Formula & Space group & Case & measured & Theory & Remark & Result \\
\hline
Zn$_{3}$TeO$_{6}$ & #146 & - & - & PBEsol & - & calculated density 6.463 g/cm³; mean distance to the closest neighbouring atom 1.969 Å; lattice constant a 5.204 Å; c lattice constant 13.79 Å; average distance from the Zn site to its 6 nearest neighbors 2.134 Å \\
cubic perovskite AgTaO$_{3}$ & - & - & AgTaO3 (perovskite type): density = 9.244 g/cm³ (X-ray cell volume) & PBE & - & calculated density 8.773 g/cm³; mean distance to the closest neighbouring atom 2.163 Å; lattice constant a 3.995 Å; average distance from the Ag site to its 12 nearest neighbors 2.825 Å \\
PtMoSe$_{2}$Te$_{2}$ & #156 & - & - & r2SCAN+D3(BJ) & - & calculated density 8.375 g/cm³; mean distance to the closest neighbouring atom 2.604 Å; lattice constant a 3.510 Å; c lattice constant 13.09 Å; average distance from the Pt site to its 6 nearest neighbors 2.618 Å \\
rock salt LuBi & #225 & - & a = 6.16 Å & PBEsol & - & calculated density 11.05 g/cm³; mean distance to the closest neighbouring atom 3.067 Å; lattice constant a 6.134 Å; average distance from the Lu site to its 6 nearest neighbors 3.067 Å \\
hcp Zr & - & - & density = 6500 kg/m³, or 6.5 g/cm³ (343 K), a = 3.23, c = 5.14 Å (α) & PBEsol & - & calculated density 6.770 g/cm³; mean distance to the closest neighbouring atom 3.148 Å; lattice constant a 3.178 Å; c lattice constant 5.116 Å; minimum pair distance r$_{min}$ around Zr sites 3.148 Å \\
B2 BePd & #221 & - & density = 8.54 g/cm³ (X-ray density), a = 2.81 Å (CsCl type) & PBE & - & calculated density 8.455 g/cm³; mean distance to the closest neighbouring atom 2.451 Å; lattice constant a 2.830 Å; average distance from the Be site to its 8 nearest neighbors 2.451 Å \\
CO2 & P42/mnm & at 4.5 GPa & CO2 (solid, Pa-3) at ambient pressure: density = 1.56 g/cm³ (solid) & PBE & - & calculated density 2.789 g/cm³; mean distance to the closest neighbouring atom 1.464 Å; average distance from the C site to its 6 nearest neighbors 1.691 Å \\
NaSc₂AuO₄ & C2/m, no. 12 & - & - & PBE & - & calculated density 5.410 g/cm³; mean distance to the closest neighbouring atom 2.077 Å; lattice constant b 3.261 Å; c lattice constant 5.608 Å; β (conventional cell) 99.17 degrees; average distance from the Au site to its 2 nearest neighbors 2.034 Å \\
Mn2InB2 & Cmmm & - & - & PBEsol & - & calculated density 8.031 g/cm³; mean distance to the closest neighbouring atom 2.062 Å; lattice constant a 2.863 Å; lattice constant b 12.41 Å; c lattice constant 2.866 Å; average distance from the In site to its 2 nearest neighbors 2.617 Å \\
GdY & R-3m & - & - & PBE & not the ground state & calculated density 6.302 g/cm³; mean distance to the closest neighbouring atom 3.579 Å; lattice constant a 3.580 Å; c lattice constant 17.54 Å; average distance from the Gd site to its 12 nearest neighbors 3.579 Å \\
zinc blende HgSe & #216 & +0.75% (001) biaxial strain & unstrained HgSe (tiemannite, F-43m): density = 8.24 g/cm³ (calculated from X-ray cell) & r2SCAN & - & calculated density 7.830 g/cm³; mean distance to the closest neighbouring atom 2.680 Å; min. Hg–1NN distance 2.680 Å; d$_{max}$ from Hg to its first coordination shell 2.680 Å; out-of-plane strain ε$_{⊥}$ for the (001) orientation -1.183 % \\
Ti2CO2 & I-4m2 & - & - & PBE+D3(BJ) & - & calculated density 3.698 g/cm³; mean distance to the closest neighbouring atom 1.880 Å; lattice constant a 3.274 Å; c lattice constant 11.71 Å; average distance from the Ti site to its 4 nearest neighbors 1.940 Å \\
ZrSi3 & I4/mmm & - & - & PBE & - & calculated density 4.542 g/cm³; mean distance to the closest neighbouring atom 2.691 Å; lattice constant a 3.805 Å; c lattice constant 8.861 Å; average distance from the Si site to its 12 nearest neighbors 2.844 Å \\
AgSr$_{2}$CBr & #123 & - & - & PBE & - & calculated density 4.837 g/cm³; mean distance to the closest neighbouring atom 2.639 Å; lattice constant a 5.565 Å; c lattice constant 4.157 Å; average distance from the Ag site to its 2 nearest neighbors 2.079 Å \\
HfMoC$_{2}$ & #160 & - & - & PBE & - & calculated density 8.684 g/cm³; mean distance to the closest neighbouring atom 2.032 Å; lattice constant a 3.436 Å; c lattice constant 16.74 Å; average distance from the Mo site to its 4 nearest neighbors 2.028 Å \\
ZrTiSn$_{2}$S$_{4}$Se$_{4}$ & #156 & - & - & rev-vdW-DF2 & - & calculated density 4.787 g/cm³; mean distance to the closest neighbouring atom 2.618 Å; lattice constant a 3.701 Å; c lattice constant 24.00 Å; average distance from the Ti site to its 6 nearest neighbors 2.495 Å \\
CuW$_{3}$ & #225 & - & - & PBEsol & - & calculated density 17.27 g/cm³; mean distance to the closest neighbouring atom 2.678 Å; lattice constant a 6.184 Å; average distance from the Cu site to its 8 nearest neighbors 2.678 Å \\
calcite LuBO$_{3}$ & - & - & a = 4.913, c = 16.214 Å (calcite type); LuBO3 (phase not stated): density = 6.9 g/cm³ & PBEsol & - & calculated density 6.908 g/cm³; mean distance to the closest neighbouring atom 1.553 Å; lattice constant a 4.921 Å; c lattice constant 16.08 Å; average distance from the Lu site to its 6 nearest neighbors 2.230 Å \\
Ba2SnTiO6 & P4/mmm & - & - & PBEsol & - & calculated density 6.659 g/cm³; mean distance to the closest neighbouring atom 2.166 Å; lattice constant a 4.068 Å; c lattice constant 8.098 Å; average distance from the Ba site to its 12 nearest neighbors 2.872 Å \\
AlNbC$_{2}$ & #156 & - & - & PBEsol & - & calculated density 5.043 g/cm³; mean distance to the closest neighbouring atom 2.052 Å; lattice constant a 3.520 Å; c lattice constant 8.832 Å; avg. 1NN shell distance (Nb site) 2.095 Å \\
Ga$_{3}$AlPAs$_{3}$ & #8 & - & - & PBE & - & calculated density 4.450 g/cm³; mean distance to the closest neighbouring atom 2.437 Å; lattice constant a 13.33 Å; lattice constant b 4.019 Å; c lattice constant 6.960 Å; β (conventional cell) 100.0 degrees \\
HfTe2 & P-3m1 & - & a = 3.95, c = 6.66 Å (hexagonal) & rev-vdW-DF2 & - & calculated density 8.056 g/cm³; mean distance to the closest neighbouring atom 2.883 Å; lattice constant a 3.930 Å; c lattice constant 6.681 Å; average distance from the Hf site to its 6 nearest neighbors 2.883 Å \\
BaIn$_{4}$Ga$_{3}$ & #123 & - & - & PBE & - & calculated density 6.226 g/cm³; mean distance to the closest neighbouring atom 2.915 Å; lattice constant a 5.053 Å; c lattice constant 8.417 Å; avg. 1NN shell distance (Ga site) 2.873 Å \\
SnPt3SSe7 & P3m1 & - & - & PBE+D3(BJ) & - & calculated density 8.540 g/cm³; mean distance to the closest neighbouring atom 2.556 Å; lattice constant a 3.771 Å; c lattice constant 20.35 Å; average distance from the Sn site to its 6 nearest neighbors 2.667 Å \\
GaBSb$_{2}$ & #156 & - & - & PBEsol & - & calculated density 5.913 g/cm³; mean distance to the closest neighbouring atom 2.395 Å; lattice constant a 3.965 Å; c lattice constant 13.37 Å; avg. 1NN shell distance (Sb site) 2.443 Å \\
TiSiCSn & #25 & - & - & PBEsol & - & calculated density 5.061 g/cm³; mean distance to the closest neighbouring atom 2.134 Å; lattice constant a 3.016 Å; lattice constant b 3.145 Å; c lattice constant 7.148 Å; average distance from the Ti site to its 4 nearest neighbors 2.762 Å \\
In & #139 & - & density = 7.3 g/cm³ (distorted fcc) & r2SCAN & - & calculated density 7.261 g/cm³; mean distance to the closest neighbouring atom 3.285 Å \\
PbSn & R-3m & - & - & PBE & - & calculated density 8.986 g/cm³; mean distance to the closest neighbouring atom 3.473 Å; lattice constant a 3.473 Å; c lattice constant 17.30 Å; minimum pair distance r$_{min}$ around Pb sites 3.473 Å \\
Zr$_{2}$RhAuSn$_{2}$ & #160 & - & - & PBEsol & - & calculated density 9.331 g/cm³; mean distance to the closest neighbouring atom 2.691 Å; lattice constant a 4.494 Å; c lattice constant 21.97 Å; average distance from the Rh site to its 8 nearest neighbors 2.707 Å \\
TiSiC2 & P63mc & - & - & PBE & - & calculated density 3.510 g/cm³; mean distance to the closest neighbouring atom 1.940 Å \\
Pt$_{3}$CoSi$_{4}$ & #6 & - & - & PBEsol & - & calculated density 11.25 g/cm³; mean distance to the closest neighbouring atom 2.353 Å; lattice constant a 5.384 Å; lattice constant b 3.521 Å; c lattice constant 5.892 Å; β (conventional cell) 90.40 degrees \\
cubic CaHfO$_{3}$ & - & pressurized to 1.5 GPa & - & r2SCAN & - & calculated density 6.625 g/cm³ \\